First-principles data

CrB2 in R-3m / r2SCAN-L / heat of formation -0.35 eV atom⁻¹ [lab value: CrB2 (C32, hexagonal, P6/mmm): formation enthalpy = -31 kcal/mol]
In₃Ag₂Ir in #10 / SCAN+rVV10 / electronic DOS in a window of about ±0.2 eV centered on the Fermi energy 0.368 states/eV per atom
Cu₂NiTa in #123 / HSE06 / heat of formation 0.17 eV atom⁻¹
Tl₂H₂I₃Br in #42, +0.5% biaxial strain in the (001) plane / HSE06 / calculated band-gap energy 2.96 eV
Hf3SiO8 in P-43m / PET-OMAD-S+D3(BJ) (machine-learned potential) / atomic volume 10.1 Å3/atom
Zn2Cd3In2S8 in F222 / PBEsol / atomic volume 23.4 Å3/atom
ordered Si₀.₅Ge₀.₅ in #194 / HSE06 / electronic DOS in a window of about ±0.2 eV centered on the Fermi energy 0.294 states/eV per atom / Fermi velocity averaged over the Fermi surface 13.68 10⁵ m/s
NaCl-type LaP / r2SCAN (remark: doubtful: the gap is so narrow that the bands may be crossed or inverted) / calculated band-gap energy 0.10 eV
Pb₂RbCsSTe₂ in #8, +1.8% shear strain between [001] and [010] / r2SCAN / elastic strain energy 0.301 meV per atom / tangential stress 0.123 GPa
SrPbSe2 in P4/mmm / LDA / directionally averaged hole effective mass (harmonic mean) 0.108 m₀
Tl₃RbSi₂Se₆ in #1 / DD-r2SCANH / calculated band-gap energy 2.95 eV
ordered Ga₀.₂Al₀.₈As₀.₄P₀.₆ in #119 / PBEsol / directionally averaged hole effective mass (harmonic mean) 0.293 m₀ / G_VRH 44.06 GPa / polycrystalline Young's modulus (Hill) 111.8 GPa / elastic constant C11 148.7 GPa / elastic constant C12 33.39 GPa
CaCd2ZnSe4 in R3m / PET-MAD-S 1.6 (machine-learned potential) (remark: without LO-TO splitting) / highest-frequency Γ mode without LO–TO splitting 256 cm-1
Rb2AlF6 in P-3m1 / r2SCAN / min. optical phonon freq. at Γ (imag. as negative) 52.63 cm-1
Au₂ScYGe₂ in #156 / r2SCAN / cell parameter a 4.374 Å / c-axis lattice parameter 7.157 Å / mass per unit volume 9.425 g/cc / average nearest-neighbor distance ⟨dNN⟩ 2.705 Å / distance from scandium to the closest atom in its first coordination shell 2.862 Å / maximum first-shell Sc–neighbour separation r_max 3.586 Å
NbSe₂Br₂ in #12, on the lattice of NbSe2I2 / HSE06+D3 / min. optical phonon freq. at Γ (imag. as negative) 40.64 cm-1
Ni₂SrAs₂ in #139 / AM05 (remark: doubtful: it relaxed to a cell whose proportions differ from the given one's by over 8%) / atomic volume 17.1 Å3/atom
NiSn₃N in #63 / PET-OMat-S (machine-learned potential) / G_VRH 25.18 GPa / polycrystalline Young's modulus (Hill) 68.84 GPa / νH 0.367 / polycrystalline longitudinal sound velocity 3.873 km/s / isotropic aggregate VS 1.776 km/s / Debye characteristic temperature from elastic data 228.1 K
Ga₃LiAs₂Te₂ in #115 / PBEsol / atomic volume 25.6 Å3/atom
Ir₂LaB₂N in #139 / PET-OMAD-S (machine-learned potential) / compression modulus 204 GPa
TiHf₄Sc in #38 / HSE06 / electronic DOS in a window of about ±0.4 eV centered on the Fermi energy 0.559 states/eV per atom / G_VRH 65.40 GPa / polycrystalline Young's modulus (Hill) 161.3 GPa / frequency of the highest optical mode at Γ in the computed cell 237.1 cm-1 / mixing enthalpy with respect to P6̄2m ScTi₅ and P6̄2m ScHf₅ 20.99 meV per atom / νH 0.233
PtS₂ in #12 / BEEF-vdW (remark: doubtful: it relaxed to a cell whose proportions differ from the given one's by over 8%) / calculated band-gap energy 1.28 eV [lab value: PtS2 (P-3m1): band gap = 0.7 eV (powder, quoted from Hulliger)]
Zn₃STe₂ in #44 / r2SCAN (remark: without LO-TO splitting) / highest-frequency Γ mode without LO–TO splitting 298 cm-1
PdNi₃ in #139, on the lattice of Pt3Pd / SCAN / total magnetic moment per atom 0.77 Bohr magnetons per atom [lab value: unstrained Ni0.75Pd0.25 (alloy, Fm-3m): saturation moment per atom = 0.59 μB]